First-principles data

| Crystal | Symmetry | Functional | Result | experimental value |
|---|---|---|---|---|
| Ca₂BaP₂ | P-3m1, trigonal | derived from diffusion Monte Carlo on cohesion (with LDA's fixed nodes, against r2SCAN) | cohesive-energy reduction from diffusion quantum Monte Carlo 0.11 eV per atom | - |
| BiAuBa | F-43m, cubic | r2SCAN+rVV10 | mean atomic volume 33.0 Å^3/atom | BiAuBa (P63/mmc): volume = 31.84 Å³/atom (diffraction) |
| 1T-MnO₂ | P-3m1, trigonal | r2SCAN+U+rVV10 | crystallographic density D_x 4.60 g cm⁻³; signed distance to the hull of all other phases (positive above) 74 meV per atom | MnO2 (polianite, P42/mnm): density = 4.9 g/cm³ |
| Cs₂VO₆As | Pmc2₁, orthorhombic | DFT (LDA) | heat of formation -2.18 eV per atom | - |